compound, space group, system, method, result, experiment
BiSc2SbTe6, Pm, "sheet, 2 layers", HSE06 hybrid DFT, calculated minimum direct band gap 0.374 eV, -
ZnNiY2O6, R-3, -, DFT (PBEsol), calculated minimum direct band gap 1.295 eV, -
TlCs2Sb, P21/m, -, r2SCAN meta-GGA, calculated minimum direct band gap 0.635 eV, -
AgScSrTe3, P21/m, "(100) slab, 16.2 Å film", HISS+SOC, calculated minimum direct band gap 1.492 eV, -
PdRbCsSe2, Imm2, "(010) slab, 7.6 Å film", r2SCAN meta-GGA, calculated minimum direct band gap 1.628 eV, -
SnZr4Se10, C2/m, "sheet, 2 layers", HSE12s, calculated minimum direct band gap 1.286 eV, -
wurtzite indium mononitride, P63mc, "(10-10) slab, 6.1 Å film", DFT (PBEsol), calculated minimum direct band gap 0.621 eV, bulk InN (P63mc): band gap = 0.7 eV (photoluminescence)
PbClI, P3m1, -, MS0, calculated minimum direct band gap 2.975 eV, -
AgYSSe, P21, -, N12-SX, calculated minimum direct band gap 1.946 eV; mh* (harmonic average over directions) 0.524 m0, -
zinc-blende ZnPo, -, "(110) slab, 6.7 Å film", HISS, calculated minimum direct band gap 1.985 eV, -
ordered InSe0.5S0.5, Imm2, "sheet, 1 layer", rVV10, calculated minimum direct band gap 1.524 eV, -
ordered In0.4Al0.6As, Cm, -, HISS, calculated minimum direct band gap 2.092 eV, -